Task: estimate the PET-OMat-S (machine-learned potential) result for Ga2AlN3 (Cmc2_1, no. 36).
Answer: mean atomic volume 11.4 Å³/atom

Task: estimate the MS-PBEl result for ZnNbF6 (P312, no. 149).
Answer: mean atomic volume 13.5 Å³/atom

Q: What does rMS-RPBEl give for Heusler Ru2MnGa (Fm-3m) (remark: not the ground state)?
A: The mean atomic volume is 13.1 Å³/atom.

Q: What does HISS give for Ag6Ga (C2/m, no. 12)?
A: The mean atomic volume is 17.4 Å³/atom.

Task: estimate the rVV10 result for SnGe3S4 (Pm) (-2.4% biaxial strain in the (001) plane).
Answer: mean atomic volume 22.3 Å³/atom

Task: estimate the BEEF-vdW result for Ti6MoW3Al2 (I4mm, no. 107).
Answer: mean atomic volume 16.2 Å³/atom

Q: What does r2SCAN+D3(BJ)-ATM+SOC give for Au3Zn (Cmmm, no. 65) (remark: doubtful: it relaxed to a cell whose proportions differ from the given one's by over 8%)?
A: The mean atomic volume is 16.5 Å³/atom.
As measured, Au3Zn (Cmce) has a volume of 16.26 Å³/atom (diffraction).

Task: estimate the PBEsol result for CsMgAgSe2 (Cmme, no. 67).
Answer: mean atomic volume 29.1 Å³/atom